Simulation summary

HSE run on K2AlO2F [P-3m1, #164] finished: elastic constant C33 = 233.5 GPa, elastic constant C44 = 51.99 GPa, Poisson's ratio (Hill average) = 0.278, longitudinal speed of sound in a polycrystal = 6.998 km/s, transverse speed of sound in a polycrystal = 3.880 km/s, elastic Debye temperature = 550.9 K
GGA-PBEsol run on GaPbIO6 [P312, #149], +0.5% (0001) biaxial strain finished: volume = 13.9 Å³/atom
PET-MAD-S 1.6+D3(BJ) (machine-learned potential) run on SiS2-type BeCl2 finished: volume = 21.6 Å³/atom [lab value: volume 22.58 Å³/atom (diffraction)]
r²SCAN run on LuTaC2 [R-3m, #166] finished: volume = 12.4 Å³/atom
MACE-MPA-0 (machine-learned potential) run on SrGa2B2O7 [R32, #155] finished: volume = 15.1 Å³/atom [lab value: SrGa2B2O7 (Cmcm): volume 11.67 Å³/atom (diffraction)]
r²SCAN run on CaZnF5 [C2/c, #15], at the lattice parameters of SrZnF5 finished: theoretical band gap = 0.00 eV
GGA-PBEsol run on fluorite-type CoSi2, +2% (110) biaxial strain finished: theoretical band gap = 0.00 eV
AM05 run on LiSrP [P-6m2, #187] (remark: without LO-TO splitting) finished: highest zone-center phonon = 441 cm-1
DFT-LDA run on ordered InSe0.5S0.5 [P2/m, #10] (remark: doubtful: it relaxed to a cell whose proportions differ from the given one's by over 8%) finished: static dielectric constant = 23.5
r²SCAN run on BaSr3Co2Pd2N2 [Fmmm], -0.5% biaxial strain in the (010) plane finished: longest distance from Ba to its first shell of neighbours = 2.817 Å, strain normal to the (010) plane = 0.279 %
GGA-PBEsol run on Ag2Cu [P4/nmm, #129] finished: lattice constant a = 2.852 Å, lattice constant c = 10.99 Å, density = 10.38 g/cm³, mean distance to the nearest neighbour = 2.653 Å
r²SCAN run on Ba2SrTeO6 [R-3, #148] (remark: doubtful: it includes the strain energy of another functional's geometry) finished: formation energy = -2.62 eV/atom
MACE-MPA-0 (machine-learned potential) run on IrPt4 [I4/m, #87], +1% uniaxial deformation along [110] finished: energy relative to the unstrained cell = 0.868 meV/atom, uniaxial stress, positive in tension = 1.774 GPa
HSE run on CsCl2 [C2/m] finished: theoretical smallest direct gap = 3.456 eV
GGA-PBEsol run on SiGe3O8 [C2] finished: volume = 14.7 Å³/atom
optPBE-vdW run on Cu3SbTe2S2 [Cmm2] finished: volume = 24.7 Å³/atom